Calculated properties

IrPtAl2 (Cmme) was studied in GGA-PBEsol, where its K_0 equals 213 GPa.
Ba2ZnCuP2 (P-6m2) was studied in HSE06, where its K_0 equals 56 GPa.
Within GGA-PBEsol, BaSrZn2SiAl (P3m1, No. 156) is found to have a K_0 of 44 GPa.
Within PET-OMAD-S (machine-learned potential), TiW2CN2 (Amm2, No. 38) is found to have a K_0 of 320 GPa.
Within GGA-PBEsol, SrSnS2 (P21/m, No. 11) is found to have a K_0 of 46 GPa.
HfNb4Mo (Amm2, No. 38) was studied in SevenNet-0 (machine-learned potential), where its K_0 equals 174 GPa.
Within SevenNet-0 (machine-learned potential), BiSc2AlN4 (Pmmm) is found to have a K_0 of 216 GPa.
Ti2TaWC4 (P2/m, No. 10) was studied in GGA-PBEsol, where its K_0 equals 316 GPa.
TaSi2C3 (P3m1, No. 156) was studied in MACE-MPA-0 (machine-learned potential), where its K_0 equals 191 GPa.
Within PET-OMAD-S (machine-learned potential), Nb4SiC2P (P-6m2, No. 187) is found to have a K_0 of 208 GPa.
Within GGA-PBEsol, B2Al2NP3 (C2) is found to have a K_0 of 143 GPa.
Cd5Zn (P-6m2) was studied in GGA-PBEsol, where its K_0 equals 61 GPa.
TaW2Mo5 (I4/mmm) was studied in GGA-PBEsol, where its K_0 equals 282 GPa.
Ba6Sr2CaZn3 (Cmm2, No. 35) was studied in PET-OMAD-S (machine-learned potential), where its K_0 equals 13 GPa.
Within MACE-MPA-0 (machine-learned potential), CrCu3Te2Se2 (Cmm2) is found to have a K_0 of 24 GPa.
Within GGA-PBEsol, Sr2PBr (I41/amd) is found to have a K_0 of 34 GPa.
W6AlSi (Pm-3, No. 200) was studied in GGA-PBEsol, where its K_0 equals 282 GPa.
RuSF (P3m1, No. 156) was studied in rVV10, where its K_0 equals 57 GPa.
AgZnScSe3 (Cm, No. 8) was studied in GGA-PBEsol, where its K_0 equals 58 GPa.
WRu3AlGa (I4/mmm) was studied in GGA-PBEsol, where its K_0 equals 248 GPa.
When SrO (Fm-3m) is measured, the bulk modulus is 91 GPa (powder, high-pressure X-ray diffraction). rock-salt SrO (Fm-3m) was studied in AFQMC, where its K_0 equals 99 GPa.
Within GFN1-xTB (tight binding), In4AlP5 (I-4m2) is found to have a K_0 of 69 GPa.
Within GGA-PBEsol, InAlB2SbP3 (Pmm2, No. 25) is found to have a K_0 of 91 GPa.
Within GGA-PBEsol, TaPd2Al (P4/mmm, No. 123) is found to have a K_0 of 201 GPa.
Within GGA-PBEsol, In5Ga2P7 (R3m, No. 160) is found to have a K_0 of 70 GPa.
Zr2GeN (P63/mmc, No. 194) was studied in HSE06, where its K_0 equals 171 GPa.
MgZrIrTl (F-43m, No. 216) was studied in GGA-PBEsol, where its K_0 equals 138 GPa.
Hf2Ti2C3 (I4/mmm) was studied in GGA-PBEsol, where its K_0 equals 207 GPa.
Within GGA-PBEsol, ScTiW (Imma) is found to have a K_0 of 130 GPa.
Within GGA-PBEsol, PbGeSi4 (Imm2, No. 44) is found to have a K_0 of 71 GPa.
ordered RuGa0.5Al0.5 (P4/mmm, No. 123) was studied in MACE-MPA-0 (machine-learned potential), where its K_0 equals 192 GPa.
Within MACE-MPA-0 (machine-learned potential), ordered Zn0.75Hg0.25S0.75Se0.25 (Amm2, No. 38) is found to have a K_0 of 62 GPa.